Computed values

Task: estimate the r2SCAN+D4 result for triclinic NbS₃.
Answer: heat of formation -1.0 eV atom⁻¹

Task: estimate the hybrid DFT (HSE06) result for cubic Pa₃MgO₈ in #221.
Answer: heat of formation -3.6 eV atom⁻¹

Q: What does DFT (r2SCAN) give for tetragonal Nb₅As₄ in #87?
A: The shear modulus of elasticity is 67 GPa and the E is 169 GPa.

Task: estimate the DFT (r2SCAN) result for rhombohedral Co₂FeSc in #166.
Answer: largest local moment 2.80 Bohr magnetons, volume magnetization μ_0M 1.04 T, absolute value of the spin polarization at E_F 55 % and FM stabilisation energy against the most favourable competing order 143 meV per magnetic atom

Task: estimate the DFT (r2SCAN) result for La4Ge3Sb in Cmmm.
Answer: heat of formation -0.9 eV atom⁻¹

Task: estimate the DFT (r2SCAN) result for triclinic HfFe₈Se₁₅ (111) in #1.
Answer: surface energy per unit area 0.3 J/m2

Task: estimate the DFT (r2SCAN) result for the (11-20) surface of MnCo2Ga4 in R-3m.
Answer: surface energy per unit area 1.5 J/m2

Q: What does DFT (r2SCAN) give for Nb2Te2Se in C2/m?
A: The mean atomic volume is 24 Å3/atom.

Q: What does DFT (r2SCAN) give for hexagonal SnZr₂N (10-10) in #194?
A: The adsorption energy of intact H₂O (r²SCAN) is -0.79 eV.

Q: What does r2SCAN+rVV10 give for rhombohedral ScBiS₃ in #161 (remark: with spin-orbit coupling)?
A: The energy relative to competing phases is 48 meV atom⁻¹.

Q: What does r2SCAN+U give for trigonal MgAs₂O₆ in #162?
A: The shear modulus of elasticity is 91 GPa and the E is 228 GPa.

Q: What does r2SCAN+rVV10 give for monoclinic TiAgTlTe₃ in #11?
A: The net magnetization is 0.0 μB per atom.

Task: estimate the DFT (r2SCAN) result for the (10-14) surface of Fe2Co3Ge in P-3m1.
Answer: surface energy per unit area 2.2 J/m2

Task: estimate the DFT (PBEsol) result for orthorhombic FeZrP (112) in #62 (nonmagnetic calculation).
Answer: workfunction 4.0 eV

Q: What does Slack's formula on r2SCAN+rVV10's elastic constants give for Tl3BS3 in P21/m?
A: The κ_L (Slack, 300 K) is 0.3 W/m-K.

Experimentally, VCeO3 (Pnma) has a density of 6.69 g/cm³ (perovskite, from unit-cell volume).
Task: estimate the DFT (r2SCAN) result for orthorhombic VCeO₃ in #62.
Answer: density 6.68 g cm⁻³, energy relative to competing phases -60 meV atom⁻¹ and cohesion energy 6.68 eV atom⁻¹

Q: What does the study of a defect (r2SCAN, against HSE06's band edges, with one trapped carrier's self-interaction removed) give for substitutional lithium on the zinc site (LiZn) in ZnO?
A: The dopant E_form (mid-gap Fermi level) is 0.76 eV.

Task: estimate the r2SCAN+rVV10 result for orthorhombic CdHoRbSe₃ in #63.
Answer: shear modulus of elasticity 18 GPa and E 44 GPa

Task: estimate the DFT (r2SCAN) result for trigonal Co₃MnGe₂ in #164.
Answer: net magnetization 1.0 μB per atom

Q: What does DFT (r2SCAN) give for orthorhombic Cu₂NiLi in #65?
A: The calculated band gap E_g is 0.0 eV.

Task: estimate the r2SCAN+rVV10 result for tetragonal Ga₂Te₅ (110) in #87.
Answer: ionization potential (IP) 5.2 eV

Task: estimate the r2SCAN+rVV10 result for triclinic Ta₄InBi₃O₁₆ in #1.
Answer: CBM effective mass 2.36 mₑ

Q: What does hybrid DFT (HSE06) give for orthorhombic InScN₂ in #33?
A: The N_v*K* (electrons, HSE06) is 1, the minimum eigenvalue of the electron effective mass tensor at the HSE06 level is 0.44 mₑ, the maximum eigenvalue of the electron effective mass tensor at the HSE06 level is 0.49 mₑ, the HSE06 minimum direct CB1–CB2 splitting near the CBM is 1.49 eV, the assured Fermi surface complexity factor for electrons from HSE06 is 1 and the assured electron DOS mass m_de calculated with the HSE06 hybrid functional is 0.46 mₑ.

Q: What does the study of a defect (r2SCAN+rVV10, against HSE06's band edges) give for substitutional boron on the carbon site (BC) in triclinic C₃H₃O₃N₇ in #2?
A: The ΔH_f of the defect at E_F = E_VBM + E_g/2 in its most favorable growth limit is 1.69 eV.

Task: estimate the DFT (r2SCAN) result for triclinic V₅MgO₁₀ in #2.
Answer: calculated band gap E_g 0.0 eV

Q: What does r2SCAN+rVV10 give for rhombohedral GaTmTe₂ in #166?
A: The K_0 is 36 GPa.

Task: estimate the DFT (r2SCAN) result for the (001) surface of Bi11SnF36 in C2 (remark: perhaps lowered by a distortion).
Answer: surface energy per unit area 0.4 J/m2

Q: What does r2SCAN+D4 give for triclinic Ge₈Se₇S in #2?
A: The heat of formation is -0.2 eV atom⁻¹.

Experimentally, VScO4 (I41/amd) has an optical gap of 3.49 eV (77 K, lowest band of the luminescence excitation spectrum).
Q: What does hybrid DFT (HSE06) give for zircon-type VScO₄?
A: The calculated lowest direct bandgap is 4.17 eV.

Q: What does the study of adsorption in HSE06+D4 (starting from r2SCAN+rVV10's structures) give for monoclinic Bi₂Se₃ (001) in #12?
A: The energy of adsorption of CO from the D4-corrected HSE06 hybrid functional is -0.14 eV.

Task: estimate the the study of adsorption in BEEF-vdW (on RPBE's structures) result for cubic SnNb₃ (110) (slab: large).
Answer: BEEF-vdW uncertainty in the adsorption energy of OH 0.20 eV

Q: What does r2SCAN+rVV10 give for tetragonal Cd₂CuBSe₄ in #82?
A: The particle elongation (Gibbs–Wulff construction) is 1, the weighted surface energy γ̄ (Wulff shape) is 0.49 J/m2, the energy of formation of a 5 nm nanocrystal is -0.336 eV atom⁻¹ and the {001} Wulff area fraction is 0.0 %.